{"formula": "CsRh₂As₂", "sg": "I4/mmm", "xc": "GGA-PBEsol", "cell volume per atom [Å^3/atom]": 23.1}
{"formula": "RbLiTe", "sg": "P6₃/mmc", "xc": "GGA-PBE", "cell volume per atom [Å^3/atom]": 34.9}
{"formula": "KZn4SbP2", "sg": "R-3m", "xc": "GGA-PBE", "cell volume per atom [Å^3/atom]": 22.7}
{"formula": "CoInF₆", "sg": "P1̄", "xc": "r2SCAN+U", "cell volume per atom [Å^3/atom]": 13.1}
{"formula": "GeI₄Br", "sg": "P1̄", "xc": "r2SCAN+D4", "cell volume per atom [Å^3/atom]": 42.4}
{"formula": "Zr₂Cu", "sg": "I4/mcm", "xc": "r²SCAN", "cell volume per atom [Å^3/atom]": 19.0, "lab value": "Zr2Cu (I4/mmm): volume = 19.33 Å³/atom (diffraction)"}
{"formula": "NBT (NaBiTi₂O₆)", "sg": "R3̄", "xc": "r²SCAN", "cell volume per atom [Å^3/atom]": 13.8}
{"formula": "KSnI3", "sg": "Pnma", "xc": "r²SCAN", "cell volume per atom [Å^3/atom]": 42.8}
{"formula": "Rb₃NiO₂(O₂)₂", "sg": "P1̄", "xc": "r2SCAN+U", "cell volume per atom [Å^3/atom]": 19.8}
{"formula": "EuBiThO5", "sg": "P4/nmm", "xc": "r2SCAN+rVV10", "cell volume per atom [Å^3/atom]": 15.4}
{"formula": "Mg₂PoTe", "sg": "I4̄2d", "xc": "HSEsol", "cell volume per atom [Å^3/atom]": 34.6}
{"formula": "PbCrO(BO₃)", "sg": "Pnma", "xc": "r2SCAN+U", "cell volume per atom [Å^3/atom]": 12.2, "lab value": "volume = 12.00 Å³/atom (diffraction)"}
{"formula": "ZnCo₃Fe₈O₁₆", "sg": "P1", "xc": "r2SCAN+U", "cell volume per atom [Å^3/atom]": 10.7}
{"formula": "PdZn₃", "sg": "I4/mmm", "xc": "r²SCAN", "cell volume per atom [Å^3/atom]": 13.9}
{"formula": "Hf₄CuP₄", "sg": "P6̄m2", "xc": "r²SCAN", "cell volume per atom [Å^3/atom]": 16.9}
{"formula": "ScCo₃C", "sg": "Cmcm", "xc": "r²SCAN", "cell volume per atom [Å^3/atom]": 12.3}
{"formula": "ZrIrSb", "sg": "F4̄3m", "xc": "GGA-PBE", "cell volume per atom [Å^3/atom]": 21.4}
{"formula": "K₃Cr₂VO₆", "sg": "C2/m", "xc": "r²SCAN", "cell volume per atom [Å^3/atom]": 12.1}
{"formula": "NaTlCr₂Cl₆", "sg": "R3", "xc": "r2SCAN+rVV10", "cell volume per atom [Å^3/atom]": 22.9}
{"formula": "NaCaP₃O₉", "sg": "P1̄", "xc": "r²SCAN", "cell volume per atom [Å^3/atom]": 12.4}
{"formula": "BaCa₂As₂", "sg": "P3̄m1", "xc": "r2SCAN+rVV10", "cell volume per atom [Å^3/atom]": 32.5}
{"formula": "carborundum (SiC)", "sg": "Cm", "xc": "GGA-PBE", "cell volume per atom [Å^3/atom]": 11.2, "lab value": "SiC (R3m): volume = 10.33 Å³/atom (diffraction)"}
{"formula": "Nb₇Re₃Ru₂Ge₆", "sg": "P1", "xc": "r²SCAN", "cell volume per atom [Å^3/atom]": 15.8}
{"formula": "Fe6Ga2C", "sg": "Fm-3m", "xc": "r²SCAN", "cell volume per atom [Å^3/atom]": 11.6}